DFT results

* iron(II) dithionate (FeS2O6) (P-1): r²SCAN+U volume 14.4 Å³/atom
* SrBiSe2F (P4/nmm): optB86b-vdW volume 25.2 Å³/atom
* KScSe2 (R-3m): r2SCAN volume 26.1 Å³/atom
* Sc2Sn5 (Pmmn): r2SCAN volume 24.2 Å³/atom
* PtVO4 (I4_1md): r2SCAN volume 10.3 Å³/atom
* ScPtAl (Pnma): r2SCAN volume 17.5 Å³/atom
* Au3HfTe4 (P-43m): r2SCAN volume 30.3 Å³/atom
* SrGa2Sb2O7 (R32): r2SCAN volume 16.9 Å³/atom
* MgIr3 (Imm2): r2SCAN volume 14.4 Å³/atom
* rhombohedral K2Sn2O3: r²SCAN+rVV10 volume 20.7 Å³/atom; vs measured: volume = 21.28 Å³/atom (diffraction)
* KCuMnSe3 (P21/m): r2SCAN volume 23.3 Å³/atom
* PZT 50/50 (Pb2ZrTiO6) (I4mm): r²SCANh volume 13.5 Å³/atom